DFT results

When InBi in P4/nmm, No. 129 is calculated with TM (remark: doubtful: it relaxed to a cell whose proportions differ from the given one's by over 8%), the volume is 28.9 Å³ per atom. In the lab, it shows a volume of 29.88 Å³/atom (diffraction).
We ran MS2 on Ba2SrPbTe4 in P2/m, No. 10 and found that its volume is 39.5 Å³ per atom.
We ran DFT-LDA on CsCaSbBr6 in P312, No. 149 and found that its volume is 37.6 Å³ per atom.
When ordered MgS0.2Te0.8 in I-4, No. 82 is calculated with r2SCAN+rVV10, the volume is 30.9 Å³ per atom.
We ran DFT (PBEsol) on Sn5Ge4Si3 in Cm, No. 8 and found that its volume is 26.6 Å³ per atom.
When Pd3TeS3Se2 in Cm is calculated with HSE06+D3(BJ), the volume is 17.9 Å³ per atom.
We ran r2SCAN+SOC on PtAg3 in Pm-3m, No. 221 and found that its volume is 16.6 Å³ per atom.
We ran rVV10 on Mg2Al2S3Te2 in P-3m1, No. 164 (ε_biax = -2.4% in the (0001) plane) and found that its volume is 23.7 Å³ per atom.
When AlBP2 in P3m1 (+1% uniaxial strain along [11-20]) is calculated with PET-MAD-S 1.6 (machine-learned potential), the volume is 16.1 Å³ per atom.
When NaRb2TlF6 in R-3, No. 148 (ε_biax = -1.5% in the (0001) plane) is calculated with PET-OMAD-S (machine-learned potential), the volume is 17.0 Å³ per atom.
When CaPdSiN in P4/nmm, No. 129 is calculated with DFT (PBEsol), the volume is 15.5 Å³ per atom.
We ran PET-MAD-S 1.6+D3(BJ) (machine-learned potential) on Cs3AuBr2 in I4/mmm, No. 139 and found that its volume is 46.7 Å³ per atom.
We ran HSE06 hybrid DFT on ScInAl2O6 in P-3m1, No. 164 (at 12 GPa) and found that its volume is 10.1 Å³ per atom.
We ran HISS on Mg2Y6Ga3Si in I4mm, No. 107 (ε_biax = -2.4% in the (001) plane) and found that its volume is 23.4 Å³ per atom.
When Ti2Cu in I4/mmm is calculated with HSE06 hybrid DFT, the volume is 15.3 Å³ per atom.
When HfZrIn in P4/nmm, No. 129 is calculated with optB88-vdW, the volume is 23.1 Å³ per atom.
We ran DFT (PBEsol) on cotunnite-type MgH2 and found that its volume is 8.1 Å³ per atom. When MgH2 (P42/mnm) is measured, the volume is 10.27 Å³/atom (diffraction).
When LuRhPt in Imma is calculated with DFT (PBEsol), the volume is 17.2 Å³ per atom.
When GaMoO4F in P4/nmm (at 4 GPa) is calculated with r2SCAN meta-GGA, the volume is 12.6 Å³ per atom.
We ran DFT (PBEsol) on Zr2AuAl2 in P4/mbm and found that its volume is 18.4 Å³ per atom.
We ran TM on ordered In0.25Al0.75As0.25Sb0.75 in Pm, No. 6 and found that its volume is 28.6 Å³ per atom.
We ran r2SCAN meta-GGA on SrMg2Sb2 in I4/mmm, No. 139 and found that its volume is 29.5 Å³ per atom. As measured, SrMg2Sb2 (P-3m1) has a volume of 29.96 Å³/atom (diffraction).
When BeH2 in I-42d is calculated with r2SCAN meta-GGA, the volume is 8.1 Å³ per atom. In experiments on BeH2 (Ibam), the volume is 8.09 Å³/atom (diffraction).
When BaYAg4 in C2/m, No. 12 is calculated with SG4, the volume is 24.5 Å³ per atom.